Calculated properties

[DFT (r2SCAN)] CuZn2As2O8 (space group P-1): average volume per atom = 12.0 A^3/atom [experiment: volume 12.06 Å³/atom (diffraction)]
[PET-OMat-S (machine-learned potential)] In2Bi3SbTe2 (space group P1, triclinic): heat of formation = -0.11 eV/atom
[DFT-LDA] MoB4 (molybdenum tetraboride) (space group P63/mmc, hexagonal): heat of formation = -0.29 eV/atom
[DFT (PBEsol)] As2S5 (arsenic pentasulfide) (space group Fdd2, orthorhombic): vt (polycrystal) = 1.512 km/s, elastic Debye temperature θD = 165.2 K
[HSEsol] Ti3Pt2Al (space group P4/mmm, tetragonal): C33 = 293.5 GPa, C44 = 124.2 GPa, Poisson's ratio νH in the Hill approximation = 0.308, longitudinal sound velocity vl (polycrystalline) = 5.356 km/s, vt (polycrystal) = 2.820 km/s, elastic Debye temperature θD = 380.0 K
[hybrid DFT (HSE06)] Au2CuSn (space group P4/mmm, tetragonal): density of states within about 0.2 eV of the Fermi energy = 0.261 states/eV per atom, Fermi velocity averaged over the Fermi surface = 12.22 10⁵ m/s
[DFT (r2SCAN)] SnGe3S8 (space group P1, triclinic): reciprocal of the direction-averaged inverse hole effective mass = 0.803 m_e, highest Gamma-point phonon wavenumber of the calculated cell = 415.1 cm^-1, SnS2–GeS2 mixing energy (Pna21 endmembers as reference) = -0.771 meV atom⁻¹
[DFT (PBEsol)] SrSF (space group C2/m, monoclinic): theoretical energy gap = 2.59 eV